Simulation summary

Within HSE06, In₄Se₃S (R3m) (pressurized to 4 GPa) is found to have a theoretical band-gap energy of 1.06 eV.
Mo₂Se₃Te (P3m1) ((0001) biaxial strain, ε = -1.2%) was studied in HSE06@PBE, where its theoretical band-gap energy equals 1.04 eV. As measured, Mo2Se3Te (alloy, P63/mmc) has an optical gap of 1.42 eV (1 layer, photoluminescence peak).